First-principles data

V-phase Sc2AlSi2 (100), 19.6 Å film / LDA (remark: doubtful: it includes the strain energy of another functional's geometry) / surface energy γ: 1.75 J/m²
ZrTiAu6 (space group C2/m, no. 12), V(Zr)^0 center, 32-atom cell, from the pure elements / PET-OMAD-S (machine-learned potential) / formation enthalpy: 2.78 eV
B20 iron germanide (space group P213, no. 198) / r²SCAN / atomic volume: 13.1 A^3/atom; vs experimental value: volume = 12.89 Å³/atom (diffraction)
TiPd9Al2 (space group P4/mmm, no. 123) / r²SCAN / near-Fermi-level density of states (DOS, window half-width ≈ 0.4 eV): 0.591 states/eV per atom
La2RhPt3Si4 (space group C222), Sr substituting for La, 1 in 6 / r²SCAN / near-Fermi-level density of states (DOS, window half-width ≈ 0.4 eV): 0.476 states/eV per atom
Sc2Pt5Zn (space group Pbam), (100) surface, 8.3 Å film / HSEsol / near-Fermi-level density of states (DOS, window half-width ≈ 0.2 eV): 0.272 states/eV per atom
Ag5In (space group R32, no. 155), Ga(In) center, 1 in 4 / SevenNet-l3i5 (machine-learned potential) / substitution energy: 0.12 eV
Pt8AgPd3Ge4 (space group Cm, no. 8) / r²SCAN / ΔE_f: -0.32 eV/atom
Ba2MgSeO6 (space group Fm-3m, no. 225), H(i)^0 center, 40-atom cell / HSE06 / theoretical largest eigenvalue gap in the neighborhood of the Fermi level: 1.378 eV / theoretical energy of the lowest unoccupied state relative to the highest occupied state: 0.875 eV / total spin moment per cell: 1 μ_B / maximum local spin moment: 0.176 μ_B
dizirconium silicide (space group I4/mmm, no. 139) / rVV10 / theoretical energy gap: 0.00 eV; vs experimental value: Zr2Si (tetragonal, I4/mcm): band gap = 0 eV (metallic, no gap)
TaNO (space group C2/m), Ir substituting for Ta (next to 3 N and 3 O), 1 in 12 / PBEsol (remark: doubtful: it relaxed to a cell whose proportions differ from the given one's by over 8%) / total spin moment per cell: 2 μ_B / maximum local spin moment: 0.695 μ_B
Pt4MgGa5 (space group Cm, no. 8) / PET-OMat-S (machine-learned potential) / bulk modulus B_0: 122 GPa
osmium disilicide (space group Cmce, no. 64), Mn(Os) center (site 2 of 2), 1 in 8 / HSE06 / theoretical largest eigenvalue gap in the neighborhood of the Fermi level: 1.212 eV / theoretical energy of the lowest unoccupied state relative to the highest occupied state: 1.212 eV / total spin moment per cell: 1 μ_B / maximum local spin moment: 1.947 μ_B; vs experimental value: undoped OsSi2 (orthorhombic, Cmce): band gap = 1.4 eV
Ba2AgHg3Ga6 (space group P-6m2, no. 187) / HSE12s / near-Fermi-level density of states (DOS, window half-width ≈ 0.4 eV): 0.322 states/eV per atom
Cd3HgTe4 (space group P3m1), (11-20) surface, 4.6 Å film / r²SCAN / surface energy γ: 0.19 J/m²
BaCaSi (space group Pnma), (010) surface, 7.5 Å film / rMS-RPBEl (remark: doubtful: it includes the strain energy of another functional's geometry) / surface energy γ: 0.63 J/m²